First-principles data

GGA-PBE predicts that a 2D slab of Mg3CdI8 has an electron affinity of 4.0 eV. SCAN gives Mg2PBr (11-20) [#160] (16.9 Å slab) an electron affinity of 4.0 eV. When InN (P63mc) is measured, the electron affinity is 5.8 eV (approximate value). GGA-PBE gives the (11-20) surface of wurtzite InN [P63mc] (7.0 Å film) an electron affinity of 4.7 eV. PBE+D3(BJ) predicts that a (11-20)-cut slab of ZnSe (zinc selenide) (around 8 Å in thickness) has an electron affinity of 3.8 eV. GGA-PBEsol gives the (11-20) surface of Al2PAs [R3m] (9.9 Å film) an electron affinity of 4.7 eV. GGA-PBE predicts that the (010) surface of HfTiO4 (hafnium titanate) [#7] (9.4 Å slab) has an electron affinity of 4.7 eV. RPBE gives a sheet of α-PbO [P4/nmm] (1 layer) an electron affinity of 1.9 eV. Experimentally, Y2O3 (Ia-3) has an electron affinity of 1.84 eV. LDA predicts that hexagonal yttria (0001) [#164] (11.8 Å slab) has an electron affinity of 2.5 eV. GGA-PBEsol predicts that Cd2SSe (11-20) [#156] (6.3 Å slab) has an electron affinity of 4.1 eV. r²SCAN predicts that double perovskite strontium zinc tungstate (010) [#14] (5.6 Å slab) has an electron affinity of 1.9 eV. GGA-PBE predicts that the (001) surface of gray tin (tin) (10.0 Å slab, dangling bonds saturated with H) has an electron affinity of 4.4 eV. HSE06@PBE predicts that a 2D slab of rhombohedral bismuth(III) selenide (number of layers: 2) has an electron affinity of 4.9 eV. LDA gives a sheet of ZnGa2S4 an electron affinity of 4.3 eV. In experiments on ZnTe (F-43m), the electron affinity is 3.5 eV (approximate value). PBE0@PBE gives the (110) surface of ZnTe (zinc telluride) [#216] (13.0 Å slab) an electron affinity of 2.7 eV. HSE predicts that a 2D slab of 3R-molybdenum diselenide (number of layers: 3) (remark: doubtful) has an electron affinity of 4.0 eV. In experiments on SnSe (orthorhombic (GeS-type, Pnma)), the electron affinity is 4.03 eV ((100) face, photoemission plus optical absorption). LDA predicts that a sheet of α-SnSe [Pnma] (3 layers) has an electron affinity of 4.0 eV.